LAK + Boltzmann transport with a constant mean free path run on CsRu2As2 (I4/mmm), r2SCAN structure (remark: not checked against measurements) finished: orbital magnetoresistance with the field perpendicular to the current (three-axis average, field × mean free path = 100 T nm) = 1.4 %, orbital magnetoresistance with the field perpendicular to the current (three-axis average, field × mean free path = 1000 T nm) = 29 %, orbital Δρ/ρ (B ∥ I, three-axis average, Bℓ = 100 T nm) = 0.16 %, orbital Δρ/ρ (B ∥ I, three-axis average, Bℓ = 1000 T nm) = 2.1 %
GGA-PBEsol run on anti-CdI2-type Ti2O (P-3m1) finished: lattice parameter a = 2.953 Å, c-axis lattice parameter = 4.724 Å; vs lab value: a = 2.96 Å (anti-CdI2 type, 298 K)
HISS run on wurtzite GaN (P63mc), N on Ga's site, net spin 1 μB at charge +1 and 0 μB at charge 0 finished: generalized coordinate change ΔQ, charge states +1/0 = 1.94 amu^½ Å, largest atom displacement on changing charge state, +1/0 = 0.27 Å
RPBE//rev-vdW-DF2 run on elementary step (CH3)2NNH2* + O* → CH3N(CH2)NH2* + OH* on W(110) (remark: not checked against measurements) finished: energy of reaction with all species adsorbed separately = 0.60 eV
r²SCAN+rVV10//rev-vdW-DF2 run on Zr5Al4 (No. 193) finished: E_f = -0.47 eV per atom; vs lab value: formation enthalpy -468 kJ/mol (Knudsen effusion)
GGA-PBEsol run on Gd-doped wurtzite AlN with Gd on 16.7% of cation sites, (0001) film, +2% epitaxial strain, one Al40Gd8N48 SQS supercell, single-domain state (remark: the same calculation in r2SCAN+rVV10 missed its lab check) finished: d33,f (clamped film, out-of-plane) = 8.79 pm/V
r²SCAN+rVV10 run on amorphous SiO2 surface at a coverage of 4.1 OH per nm², surface O atom (bonded to H and Si, and to Mo of the adsorbate; donating an H bond to O; level with the adsorbate-free surface's top heavy atom) beside intact adsorbed MoOCl4, coverage 0.69 × 10¹⁴ cm⁻² (remark: one small patch, and a learned potential made the glass; the surface is metastable, as it has a lower form) finished: bond length d(O-H) = 1.00 Å, bond length d(O-Si) = 1.63 Å, substrate–adsorbate bond distance d(O–Mo) = 2.42 Å, H-to-acceptor separation in the H bond donated to oxygen = 1.57 Å
HSE06 hybrid DFT run on 2H-WSe2 (No. 194), tin-for-selenium substitution finished: Sn–W nearest-neighbour bond length for charge +1 = 2.96 Å, tin displacement from the lattice site in the +1 charge state = 0.64 Å
transition-state theory on rev-vdW-DF2//r²SCAN+rVV10 run on Mo (110), bare, trimethylindium adsorbed on a full inhibitor layer of (dimethylamino)trimethylsilane (bound by SiMe3(NMe2) → SiC5H14N* + ½ H2; 2.0 per nm²), 10 Pa gas pressure, 1.54 nm² cell (remark: not checked against measurements; with estimated vibrations) finished: log10 θ_mol,eq (fractional, non-reactive) at 250 °C = -9.7
rev-vdW-DF2 run on parallel bilayer of ZrS2 on H-MoTe2 midway between AbA BcA and AbA CaB stacking, stacking sequence read from the bottom up, capital letters denote anions, lattice-matched by strain (remark: not checked against measurements; rough, as the gap is nearly or fully closed) finished: electrostatic potential of the top vacuum region relative to the bottom one = -443.1 mV
ωB97M-V//ωB97X-D3(BJ) run on the gas-phase dissociative ionization e⁻ + MoClBr3 → MoBr3 + Cl⁺ + 2 e⁻ (remark: not checked against measurements) finished: 0 K thermochemical threshold energy = 16.32 eV
ωB97M-V/SMD//B3LYP-D4 run on Si–C bond cleavage in the SiC or SiCO cluster model Si(CH2SiH3)(OH)2-CH2SiH3 by F⁻ in aqueous solution, explicit solvation by 3 further H2O, 1 mol dm⁻³ etchant, by an associative mechanism (remark: this method missed its lab check) finished: free energy of the pre-reaction complex with respect to the isolated reactants at 25 °C = 19.8 kJ/mol, G_rel of the 1st TS (forming Si–F bond, 25 °C, zero at separated reactants) = 49.5 kJ/mol, ΔG(INT) vs. separated reactants (adduct, 25 °C) = 48.8 kJ/mol, Gibbs free energy of TS2 (Si–C bond cleavage with H transfer) relative to the separated reactants at 25 °C = 141.9 kJ/mol, G_rel of the product complex (25 °C, reference: infinitely separated reactants) = -52.8 kJ/mol
TASK run on complex of one oxygen vacancy and added NH near the boundary between an amorphous SiO2 film and the underlying amorphous InGaZnO4 (atomistic model 2), 1.3 angstroms inside the InGaZnO4 (amorphous) from interface 2 (remark: one site in one model; a metastable level in HSE06; the glass itself may hold the carrier; the same calculation in HSE06 missed its lab check) finished: (+1/0) charge transition level above the VBM of amorphous InGaZnO4 = 0.28 eV
rev-vdW-DF2 run on outward diffusion of H at the Ni/Si-terminated NiSi(111) surface, axes b < a < c, the most weakly bound atom of an adsorbed layer of 10.4 H atoms/nm² (8 per cell), with the others left on the surface, from its most stable site 2.15 to 4.3 Å deep to that up to 2.15 Å deep (remark: not checked against measurements) finished: ZPE-uncorrected overall barrier = 0.35 eV, zero-point vibrational energy (ZPVE) correction to the barrier height = 0.01 eV, prefactor of the rate constant at 300 °C = 9e+12 s⁻¹
HSE06 on r²SCAN geometries run on amorphous indium gallium zinc oxide with an atomic ratio of In:Ga:Zn = 2:1:2, O atom (bonded to 2 In and 2 Zn; 3.64 Å from the defect) at an O vacancy (charge +2; the missing O was bonded to 2 In and 1 Zn; nearest metals In at 2.1 Å, In at 2.4 Å, Zn at 2.7 Å, Ga at 3.1 Å and Zn at 3.4 Å) (remark: such values missed their lab check; a learned potential made the glass; the sign means little, as η is near 1) finished: ¹⁷O quadrupole coupling C_Q (eQV_zz/h) = 2.86 MHz
transition-state theory on rev-vdW-DF2//r²SCAN+rVV10 run on Pt (111), bare, reaction RuCpEt(CO)2 → Ru(C5H5)Et(CO)* + CO* (RuCpEt(CO)2 = dicarbonyl(cyclopentadienyl)(ethyl)ruthenium), 10 Pa gas pressure, 1.07 nm² cell (remark: this method missed its lab check on sticking probabilities; its electronic state is in doubt) finished: log10 of the net rate per site in s⁻¹ at 150 °C, ignoring competing reactions = 4.2, log10 of the net rate per site in s⁻¹ at 250 °C, ignoring competing reactions = 4.1, log10 of the net rate per site in s⁻¹ at 350 °C, ignoring competing reactions = 3.9, log10 of the net rate per site in s⁻¹ at 450 °C, ignoring competing reactions = 2.8
HSE06 hybrid DFT run on an O vacancy near the interface of amorphous Al2O3 on amorphous In3GaZn2O8, 2.8 Å into the amorphous In3GaZn2O8 from interface 2, at a site bonded to 1 Ga + 1 In + 1 Zn (remark: one site in one model) finished: M_tot (spin) for charge state +1 = 1 Bohr magnetons, shortest distance between neighboring atoms across the vacancy, Zn-In, charge state +1 = 3.00 Å, max. Hirshfeld spin per atom (In, q = +1) = 0.29 Bohr magnetons
LAK on r²SCAN geometries run on amorphous InGaZnO4 of low density (5.53 g/cm³), O atom (bonded to 1 In, 1 Ga and 1 Zn; 2.13 Å from the defect) at interstitial H (charge +1; as a hydroxyl; nearest metals Ga at 2.4 Å, Ga at 2.6 Å, Zn at 2.6 Å, Zn at 2.9 Å and Ga at 3.0 Å) (remark: such values missed their lab check; a learned potential made the glass; the sign means little, as η is near 1) finished: ¹⁷O quadrupole coupling C_Q (eQV_zz/h) = -1.87 MHz
RPBE at r²SCAN's lattice run on HfO2 (No. 29), fluorine-for-oxygen substitution neighboring an interstitial hydrogen atom, charge 0, at a 3-fold site of O, C1 symmetry, local vibrational mode: the 3rd highest of 3 finished: ν_harm = 1045 cm^-1
HSE06 on r²SCAN geometries run on InAs (F-43m), interstitial Li at the coherent twin boundary on (111), a rotation twin, charge +1 (remark: not checked against measurements) finished: minimum segregation energy over sites in the planar fault, for the side of the polar fault on which the defect has the lower energy, negative if bound to the fault = 0.002 eV, dopant segregation energy at the most favorable site near the fault, taken from the side of the polar fault with the lower dopant energy, negative values meaning segregation is favored = -0.006 eV
r2SCAN meta-GGA run on Cl substituting for Si at the coincidence interface of Si-terminated CoSi2(111) with Ti(0001), substituting for Si 0.3 Å from the interface plane, one solute atom per 0.86 nm², matched at 7:12 surface cells, rotated by 10.9°, Ti strained by -2.2% and -2.2% (remark: not checked against measurements; an idealized interface, with no sites tried inside the Ti; the partner has distorted; the host has moments that may be an artifact; the interface was relaxed in a higher electronic state) finished: segregation energy relative to a substitutional site in bulk CoSi2 (negative = favorable segregation) = -1.77 eV
r²SCAN-D4//PBE0-D3(BJ) run on gas-phase reaction GaMe3(C2H4) → GaMe3 + C2H4 (remark: this method missed its lab check; a ligand is only loosely held) finished: enthalpy of bond dissociation at 298 K = 25.2 kJ/mol
CCSD(T)//ωB97X-D3(BJ) run on gas-phase ion-pair formation e⁻ + GeH2(PMe3) → GeH2⁻ + PMe3⁺ + e⁻ (remark: not checked against measurements) finished: 0 K thermochemical threshold energy = 8.21 eV
harmonic transition-state theory on r²SCAN+rVV10//rev-vdW-DF2 run on bond scission of adsorbed CH3C(C)CHC(CH3)CH2O that gives CH3C(C)CHC(CH3)CHO* and H* on ruthenium (10-11) (remark: the same calculation in rev-vdW-DF2 missed its lab check on barriers) finished: log₁₀ of the forward rate constant kf (s⁻¹) at 200 °C = 8.4, log₁₀ of the forward rate constant kf (s⁻¹) at 300 °C = 9.3, log₁₀ of the forward rate constant kf (s⁻¹) at 400 °C = 10.0, 300 °C reverse rate constant per site at unit coverages, log10(k/s⁻¹) = 0.0